lanthanum nickel silicide LaNi₃Si [P4mm] | PBEsol | density of states within about 0.2 eV of the Fermi level 0.788 states/eV per atom | shear modulus (Hill average) 40.86 GPa | Young's modulus (Hill average) 110.9 GPa | elastic constant C11 179.1 GPa | elastic constant C12 73.10 GPa | elastic constant C13 124.7 GPa
Zr₅Pt₃ intermetallic [P4̄m2] | rev-vdW-DF2 | calculated band gap 0.00 eV; vs measured: Zr5Pt3 (P63/mcm): band gap 0 eV (a metal, no gap)
copper selenide Cu₃Se₂ [R32] | r2SCAN | lattice constant a 6.262 Å | lattice constant c 7.424 Å | density 6.887 g/cm³ | mean distance to the nearest neighbour 2.458 Å | mean distance from Se to its 6 nearest neighbours 2.483 Å; vs measured: Cu3Se2 (umangite, P-421m): density 6.59 g/cm³ (calculated from unit cell, X-ray cell)
antimony selenobromide (SbSeBr) [R3m] | r²SCAN+D3(BJ) | formation energy -0.54 eV/atom